DFT results

Calculations on CaPdF6 [Fm-3m, No. 225] (+1% biaxial strain in the (111) plane) with vdW-DF-cx yield a volume of 18.2 Å³/atom. As measured, unstrained CaPdF6 (R-3) has a volume of 14.18 Å³/atom (diffraction).
With PBE0, we obtain for Mg2Zn3S4Se [I-4m2, No. 119] a volume of 21.6 Å³/atom.